With r2SCAN+rVV10, we obtain for C3GeSi3Sn in P3m1, #156 (under an applied pressure of 1.5 GPa) a volume of 13.8 Å³/atom.

Calculations on Zn2NCl in P3m1 (+3% biaxial strain in the (0001) plane, other dimensions held) with SevenNet-0+D3(BJ) (machine-learned potential) yield an energy relative to the unstrained cell of 18.50 meV/atom and a mean in-plane stress, positive in tension of 5.422 GPa.

Calculations on Co6Ge3Si3Ti in P6mm, #183 with DFT (PBEsol) yield a volume of 11.9 Å³/atom.

Calculations on Ge4NbSc in F222, #22 with DFT (PBEsol) yield a formation energy of -0.49 eV/atom.

With PET-OMAD-S (machine-learned potential), we obtain for O5TiW in Pmc2_1, #26 a shear modulus (Hill average) of 18.72 GPa, a Young's modulus (Hill average) of 40.94 GPa, a Poisson's ratio (Hill average) of 0.094, a longitudinal speed of sound in a polycrystal of 3.038 km/s, a transverse speed of sound in a polycrystal of 2.034 km/s and an elastic Debye temperature of 260.7 K.

With DFT-LDA, we obtain for NaCl-type indium monophosphide a density of states within about 0.2 eV of the Fermi level of 0.533 states/eV per atom and a mean Fermi velocity of 7.581 10⁵ m/s.

Calculations on NaPbSi in P6_3/mmc, #194 with PET-MAD-S 1.6 (machine-learned potential) yield a lowest optical phonon at the zone centre (negative if imaginary) of -124.5 cm⁻¹.

Calculations on a sheet of Pb2SSe (-1% uniaxial strain in its plane, at right angles to a shortest lattice vector) with DFT-LDA (remark: doubtful) yield an ionization energy of 4.66 eV.

Calculations on CoNiRu in Cm, #8 with revTPSS yield a net magnetic moment of 0.66 μB/atom.

Calculations on In3Ru in P4_2/mnm, #136 (uniaxial strain ε = -1.5% along [110]) with SevenNet-l3i5 (machine-learned potential) yield an energy relative to the unstrained cell of 1.466 meV/atom and a uniaxial stress, positive in tension of -1.359 GPa.

Calculations on Cl4N4Ta4W in P3m1, #156 with rev-vdW-DF2 yield a volume of 17.3 Å³/atom.

Calculations on Pt4S3Se5 in P3m1, #156 with DFT-LDA (remark: doubtful: it includes the strain energy of another functional's geometry) yield a formation energy of -0.46 eV/atom.

With DFT (PBE), we obtain for SnSiO4 in Cmmm (+0.75% biaxial strain in the (001) plane) a computed smallest direct gap of 1.676 eV.

With PET-OMat-S (machine-learned potential), we obtain for As3Ga2In5P4 in R3m, #160 (remark: without LO-TO splitting) a highest zone-center phonon frequency of 317 cm-1.

Calculations on O8ScSi2Ta in I-4m2, #119 with DFT (PBEsol) yield a mean electron effective mass of 1.65 m_e.

With DFT (PBE), we obtain for GaIn2Sb3 in Imm2, #44 a lowest optical phonon at the zone centre (negative if imaginary) of 42.56 cm⁻¹.

Calculations on HfO6Si2 in C2, #5 with DFT (PBEsol) yield a volume of 15.5 Å³/atom.

With DFT (PBE), we obtain for a sheet of Bi2Se3 (+2% biaxial strain in its plane) a mean distance to the nearest neighbour of 2.940 Å, a height between the outermost atoms of 6.890 Å, a shortest distance from Se to its first shell of neighbours of 2.894 Å and a longest distance from Se to its first shell of neighbours of 3.123 Å.

Calculations on Pd4Ag5Sn3 in P3m1 with MACE-MPA-0 (machine-learned potential) yield a lowest optical phonon at the zone centre (negative if imaginary) of 31.40 cm⁻¹.

Calculations on B2Fe6NiY3 in P6_3/mmc, #194 with DFT (PBE) yield a largest spin moment on one atom of 1.820 μB.

Calculations on AgCl3Li2 in Immm, #71 ((100) biaxial strain, ε = +2.4%) with MACE-MPA-0+D3(BJ) (machine-learned potential) yield an energy relative to the unstrained cell of 4.438 meV/atom and a mean in-plane stress, positive in tension of 1.576 GPa.

Calculations on C3Si2Ti in P3m1, #156 with DFT (PBEsol) yield a volume of 10.7 Å³/atom.

With HSE06 hybrid DFT, we obtain for Cd2MnSeTe2 in Imm2, #44 ((001) biaxial strain, ε = -3%) a largest spin moment on one atom of 4.461 μB.

With DFT (PBEsol), we obtain for Cd3Mg2Te5 in Imm2, #44 a density of 5.056 g/cm³, a mean distance to the nearest neighbour of 2.789 Å, a lattice constant a of 4.573 Å, a lattice constant b of 22.84 Å, a lattice constant c of 6.440 Å and a mean distance from the Cd site to its 4 nearest neighbours of 2.803 Å.

With rev-vdW-DF2, we obtain for B4LiSn2 in Amm2, #38 a volume of 16.2 Å³/atom.

Calculations on C4Ta3Ti in Pmmm, #47 (+3% strain along [010], no Poisson relaxation) with DFT-LDA yield an energy relative to the unstrained cell of 21.27 meV/atom and a uniaxial stress, positive in tension of 20.41 GPa.

With DFT-LDA, we obtain for ZrSi (zirconium monosilicide) in P6_3/mmc, #194 ((0001) biaxial strain, ε = -0.8%) a volume of 19.5 Å³/atom. Experimentally, unstrained ZrSi (Cmcm) has a volume of 17.49 Å³/atom (diffraction).

Calculations on HfO6Pb2Ti in P4mm, #99 with DFT (PBEsol) yield a static dielectric constant of 155.7.

Calculations on Lu2Si2O7 (lutetium disilicate) in Fd-3m, #227 with DFT-LDA yield a computed smallest direct gap of 5.190 eV. When Lu2Si2O7 (C2/m) is measured, the optical gap is 7.15 eV (10 K, exciton peak in synchrotron VUV luminescence excitation).

With MACE-MPA-0 (machine-learned potential), we obtain for HfMgO6SrTi in Pmmm, #47 (remark: without LO-TO splitting) a highest zone-center phonon frequency of 837 cm-1.

Calculations on Bi4OSe4Te in Cm, #8 with HSE06 hybrid DFT yield a computed band gap of 0.56 eV.

Calculations on LaTi2SbO6 in Cm (at 16 GPa) with DFT (PBEsol) yield a density of states within about 0.2 eV of the Fermi level of 0.142 states/eV per atom.